{"compound": "ordered AlP₀.₅As₀.₅", "space_group": "R3m", "system": "Vac_As⁰ defect (site 4 of 4), 48-atom host supercell, chemical potentials taken from the elemental phases", "method": "DFT-r2SCAN", "E_f [eV]": 4.5}
{"compound": "TiPt₈ intermetallic", "system": "slab cut parallel to the (100) plane, thickness: approx. 8 Å", "method": "DFT-r2SCAN", "work function [eV]": 5.3}
{"compound": "BaSnO₃ (barium metastannate)", "space_group": "R3̄", "system": "Vac_Ba⁰ defect, supercell size: 40 atoms", "method": "DFT-r2SCAN", "average displacement of first-nearest-neighbor atoms away from the defect site [angstrom]": -0.010, "maximum host-atom displacement [angstrom]": 0.529}
{"compound": "Fe₄Pt₃Ni₂ intermetallic", "space_group": "C2/m", "method": "DFT-r2SCAN", "net magnetization [μ_B/atom]": 1.6}
{"compound": "Nb2Sn", "space_group": "I4/mmm", "system": "(001) surface, 4.5 Å film", "method": "r2SCAN+SOC", "near-Fermi-level density of states (DOS, window half-width ≈ 0.2 eV) [states/eV per atom]": 1.213}
{"compound": "L12 TiIr3", "space_group": "Pm-3m", "system": "(311) surface, 6.9 Å film", "method": "DFT-r2SCAN", "near-Fermi-level density of states (DOS, window half-width ≈ 0.2 eV) [states/eV per atom]": 0.892}
{"compound": "lithium copper silicide LiCu₂Si", "space_group": "Fm3̄m", "method": "DFT-PBEsol", "near-Fermi-level density of states (DOS, window half-width ≈ 0.2 eV) [states/eV per atom]": 0.220, "Fermi velocity averaged over the Fermi surface [10⁵ m/s]": 10.78}
{"compound": "K2NiF4-type calcium orthosilicate", "space_group": "I4/mmm", "system": "S_O defect (next to 2 Si), 1-in-20 replacement", "method": "MACE-MPA-0 (machine-learned potential)", "substitution energy E_sub [eV]": 6.4}
{"compound": "KBa3Nb4O12", "space_group": "P4/mmm", "method": "DFT-r2SCAN", "near-Fermi-level density of states (DOS, window half-width ≈ 0.4 eV) [states/eV per atom]": 0.230}
{"compound": "Mg3BN3", "space_group": "P4/mmm", "system": "Ca substituting for Mg (5-fold site), 1 in 24", "method": "OFR2", "theoretical width of the largest electronic gap close to E_F [eV]": 0.424, "theoretical E_gap (HOMO-LUMO) [eV]": 0.424}
{"compound": "ordered Ge₀.₇₅Si₀.₂₅O₂", "space_group": "P2/m", "method": "DFT-r2SCAN", "average bond length from Ge to its 6 closest atoms [angstrom]": 1.880}
{"compound": "ordered Sn₁.₅Si₁.₅N₄", "space_group": "Pm", "method": "DFT-HSE06", "theoretical E_gap [eV]": 3.0}
{"compound": "CsCl-type AlY", "system": "Sr_Y defect, 1-in-16 replacement", "method": "DFT-r2SCAN", "remark": "doubtful", "near-Fermi-level density of states (DOS, window half-width ≈ 0.4 eV) [states/eV per atom]": 0.384}
{"compound": "Cr₂Y₂CSi₂", "space_group": "C2/m", "method": "DFT-PBEsol", "Debye temperature (elastic) [K]": 526.6}
{"compound": "cadmium mercury sulfide CdHg₂S₃", "space_group": "I4̄m2", "system": "Vac_Cd⁰ defect, 30-atom host supercell, chemical potentials taken from the elemental phases", "method": "DFT-r2SCAN", "E_f [eV]": 4.0}
{"compound": "potassium lanthanum fluoride K₃LaF₆", "space_group": "C2/m", "method": "DFT-PBEsol", "lowest ω_opt(Γ) (< 0 if imaginary) [cm^-1]": -39.82}
{"compound": "Pt₄PdZn₅ intermetallic", "space_group": "P4/mmm", "system": "(110) surface plane, slab thickness = 8.0 Å", "method": "DFT-r2SCAN", "remark": "doubtful", "near-Fermi-level density of states (DOS, window half-width ≈ 0.2 eV) [states/eV per atom]": 0.392}
{"compound": "La4YGa5", "space_group": "P4/mmm", "system": "(101) surface, 3.6 Å film", "method": "HSE12s", "near-Fermi-level density of states (DOS, window half-width ≈ 0.2 eV) [states/eV per atom]": 1.102}
{"compound": "lutetium aluminum carbide LuAlC", "space_group": "P2₁/m", "method": "DFT-r2SCAN", "cell volume per atom [Å³ per atom]": 15}
{"compound": "FeCoPt4Ni4", "space_group": "P4mm", "system": "(110) surface, 3.8 Å film", "method": "DFT-HSE06", "theoretical E_gap [eV]": 0.0}
{"compound": "spinel trisilicon tetranitride", "system": "Pt_Si defect (6-fold site), Pt doping level: 16.7%", "method": "DFT-HSE06", "theoretical width of the largest electronic gap close to E_F [eV]": 3.595, "theoretical E_gap (HOMO-LUMO) [eV]": 3.595, "observed": "undoped Si3N4 (cubic spinel, Fd-3m): band gap = 4.8 eV (powder, soft X-ray absorption and emission spectroscopy)"}
{"compound": "V₄MoPt₅ intermetallic", "space_group": "P4/mmm", "system": "(110) surface plane, slab thickness = 7.6 Å", "method": "vdW-DF-C09", "work function [eV]": 4.5}
{"compound": "Hf₂RuRh intermetallic", "space_group": "Fm3̄m", "method": "DFT-PBEsol", "cell volume per atom [Å³ per atom]": 17}
{"compound": "ScZrInGa", "space_group": "P4mm", "system": "(110) surface, 8.7 Å film", "method": "TASK", "near-Fermi-level density of states (DOS, window half-width ≈ 0.2 eV) [states/eV per atom]": 0.720}
{"compound": "manganese mercury telluride MnHgTe₂", "space_group": "R3̄m", "method": "DFT-PBEsol", "near-Fermi-level density of states (DOS, window half-width ≈ 0.4 eV) [states/eV per atom]": 0.528, "spin polarization near E_F [%]": 0.35, "largest local spin magnetic moment μ_spin [Bohr magnetons]": 3.267}
{"compound": "Ge₃AsP₂", "space_group": "C2/m", "system": "2D slab, number of layers: 1", "method": "MACE-MPA-0+D3(BJ) (machine-learned potential)", "energy of cleavage [J/m^2]": 0.5}
{"compound": "Pt2AgGa", "space_group": "P4/mmm", "method": "r2SCAN+SOC", "near-Fermi-level density of states (DOS, window half-width ≈ 0.4 eV) [states/eV per atom]": 0.247}
{"compound": "BaLaPd₂Ga₂ intermetallic", "space_group": "P3̄m1", "system": "(112̄0) surface plane, slab thickness = 9.0 Å", "method": "DFT-PBEsol", "remark": "doubtful", "near-Fermi-level density of states (DOS, window half-width ≈ 0.2 eV) [states/eV per atom]": 0.741}
{"compound": "CoGaB2O6", "space_group": "R-3", "system": "neutral B vacancy, 40-atom cell, from the pure elements", "method": "r2SCAN+rVV10", "remark": "doubtful: the run may have ended in a false, metastable or unconverged electronic or spin state", "E_f [eV]": 10.0}
{"compound": "K2NiF4-type SRO214", "system": "Fe_Ru defect, 1-in-5 replacement", "method": "PBEsol+DMFT", "largest persistent d-electron local moment in the paramagnet [Bohr magnetons]": 4.583, "largest instantaneous d-shell magnetic moment [Bohr magnetons]": 4.625}
{"compound": "La₃SO₃", "space_group": "R3̄", "method": "DFT-r2SCAN", "theoretical E_gap [eV]": 0.4}
{"compound": "ordered Sr₀.₅Ca₀.₅Ag", "space_group": "P4/mmm", "method": "PET-MAD-S 1.6 (machine-learned potential)", "compression modulus [GPa]": 38}